First-principles data

RbLa2CuS4 (Cmcm)
functional: r2SCAN
bulk modulus: 49 GPa

ThRu3C (Pm-3m)
functional: r2SCAN
bulk modulus: 235 GPa

monazite-type bismuth phosphate
functional: r2SCAN+rVV10
bulk modulus: 117 GPa
lab value: bulk modulus = 101 GPa (monazite-type monoclinic (phase II), 300 K, high-pressure powder XRD)

tetragonal Ce$_2$Tc (I4/mmm)
functional: r2SCAN
bulk modulus: 97 GPa

YAB (YAl3(BO3)4) (R32)
functional: r2SCAN+rVV10
bulk modulus: 209 GPa

ScZrPb (P4/nmm)
functional: r2SCAN
bulk modulus: 80 GPa

Pb6Te5 (C2/m)
functional: r2SCAN+rVV10
bulk modulus: 31 GPa

Sb2AsS2 (C2/m)
functional: r2SCAN
bulk modulus: 26 GPa